DFT results

PET-OMAD-S (machine-learned potential) gives scheelite-type lutetium orthovanadate a G_VRH of 49.21 GPa, an E_Hill of 128.7 GPa, a single-crystal elastic constant C11 of 185.4 GPa, a single-crystal elastic constant C12 of 66.05 GPa, a single-crystal elastic constant C13 of 78.15 GPa and a single-crystal elastic constant C33 of 189.0 GPa.

DFT-HSE06 predicts that Cs2MoOF5 (I4mm, #107) ((001)-plane biaxial strain: -3.6%, cell clamped out of plane) has a magnetic moment per atom of 0.11 μB/atom.

r2SCAN+rVV10 predicts that L10 MnRh has a density of states N(E) averaged over approximately EF ± 0.2 eV of 0.797 states/eV per atom, a mean magnitude of the group velocity on the Fermi surface of 4.053 10⁵ m/s, a degree of spin polarisation around EF of 68.97 % and a largest atomic spin magnetic moment of 3.744 μB. Experimentally, it has an ordered moment of 2.3 μB (tetragonal CuAu (L1_0) type, for Mn, 77 K, neutron diffraction).

optPBE-vdW predicts that Na2Ga2SeTe3 (C2, #5) has a computed band-gap energy of 1.39 eV.

DFT-r2SCAN gives InAl3P4 (P-4m2, #115) (external pressure of 2 GPa) a wavenumber of the lowest-lying optical phonon at the Brillouin zone centre (negative if imaginary) of 79.59 cm-1, an average lattice thermal conductivity at 300 K of 36.07 W m⁻¹ K⁻¹, a κph(300 K) perpendicular to the c axis of 43.39 W m⁻¹ K⁻¹, a κL along the c axis at 300 K of 21.42 W m⁻¹ K⁻¹ and an isotopically pure lattice thermal conductivity κ_pure at 300 K, averaged over x, y and z of 36.13 W m⁻¹ K⁻¹.

PET-MAD-S 1.6 (machine-learned potential) predicts that CdHg3SSe3 (Pm, #6) has an average volume per atom of 28.6 Å^3/atom.

AM05 gives lanthanum hafnate (Fd-3m, #227) (in the Lu2Hf2O7 lattice) a computed band-gap energy of 4.29 eV. Measurements on La2Hf2O7 (Fd-3m) find a band gap of 5.6 eV (film, photoconductivity).

r2SCAN+D3(BJ) predicts that HfTiTe4 (P2/m, #10) (external pressure of 1.5 GPa) has an a of 6.476 Å, a unit-cell edge length b of 3.834 Å, a lattice parameter c of 6.660 Å, a crystal density of 7.398 g/cm^3 and a mean NN distance of 2.785 Å. In the lab, HfTiTe4 (P2/m) shows c = 6.578 Å (X-ray diffraction, on the paper's own axes).

TM gives Co3Al (Fm-3m) an average volume per atom of 11.1 Å^3/atom.

WC gives Ta4Nb3 (I4/mmm) a density of states N(E) averaged over approximately EF ± 0.2 eV of 1.389 states/eV per atom.

PBEsol+DMFT gives NbVAl (Imma, #74) a largest persistent d-electron local moment in the paramagnet of 0.286 μB, a largest instantaneous d-shell magnetic moment of 1.912 μB and a quasiparticle mass renormalisation of 1.229.

DFT-HSE06 predicts that Sr3Cu2O5 (Immm, #71) has a density of states N(E) averaged over approximately EF ± 0.4 eV of 0.154 states/eV per atom.

DFT (LDA) gives LiNbO3-type ZnTiO3 (R3c) (-1.5% biaxial strain in the (0001) plane) an energy difference ΔE with respect to the unstrained lattice of 5.943 meV atom⁻¹ and an average in-plane normal stress (+ tensile, − compressive) of -6.143 GPa.

HSE06+BSE predicts that bismuth indate (Pmc21, #26) has a ground-state direct-exciton binding energy of 0.398 eV and a refractive index at 589 nm including excitonic effects of 2.449.

r2SCAN+rVV10+SOC gives LaY2Tl3Se6 (C2/m, #12) (remark: doubtful: it includes the strain energy of another functional's geometry) an E_form of -1.58 eV atom⁻¹.

SevenNet-0 (machine-learned potential) predicts that C49 TiSi2 (Cmcm) (-2% biaxial strain in the (100) plane) has a wavenumber of the lowest-lying optical phonon at the Brillouin zone centre (negative if imaginary) of 99.84 cm-1.

DFT-HSE06 gives Y2H2O2SeS (Pm, #6) a computed band-gap energy of 3.64 eV.

PET-OMAD-S (machine-learned potential) gives Sn2Ge3 (R3m, #160) an E_form of 0.04 eV atom⁻¹.

DFT-PBEsol gives CdHgBe4S6 (P3m1, #156) (remark: doubtful) an average high-frequency dielectric constant of 6.630 and a mean long-wavelength refractive index of 2.575.

DFT-r2SCAN gives PtPd (P-6m2, #187) a crystal density of 16.51 g/cm^3, a mean NN distance of 2.735 Å, an a of 2.735 Å, a lattice parameter c of 4.680 Å and a minimum pair distance r_min around Pt sites of 2.735 Å.

BLYP gives NaRhS2 (R-3m, #166) a mh* (harmonic average over directions) of 1.423 m_0.

optPBE-vdW gives Sc4Zn3Mg (R-3m) an average volume per atom of 19.8 Å^3/atom.

DFT-PBEsol gives MgCd3Se2Te2 (Cmm2) (remark: doubtful) an average high-frequency dielectric constant of 7.502, an average lattice thermal conductivity at 300 K of 3.675 W m⁻¹ K⁻¹, an isotopically pure lattice thermal conductivity κ_pure at 300 K, averaged over x, y and z of 3.728 W m⁻¹ K⁻¹ and a mean long-wavelength refractive index of 2.739.

DFT (LDA) gives KNa5O2S (Cm, #8) an average electron effective mass of 0.30 m_0.